Task: estimate the HSE06@PBE result for α-quartz SiO2 (P3121).
Answer: computed minimum direct energy gap 7.835 eV
Experimentally, SiO2 (P42/mnm) has an optical gap of 8.75 eV (single crystal, 290 K, optical absorption threshold).

Task: estimate the DFT (PBEsol) result for orthorhombic AlGa2N3 (aluminum gallium nitride) (Cmc21, #36) (remark: without LO-TO splitting).
Answer: highest Γ-point phonon frequency 704 cm^-1